Crystal; Symmetry; Case; Functional; Result; observed
macedonite (TiPbO3); -; +2% biaxial strain in the (110) plane; DFT-PBEsol; cell volume per atom 13.0 Å^3/atom; unstrained TiPbO3 (P4mm): volume = 12.62 Å³/atom (298 K, diffraction)
YLuTa2O8; P2; +1% biaxial strain in the (001) plane; DFT-r2SCAN; computed band gap Eg 4.51 eV; -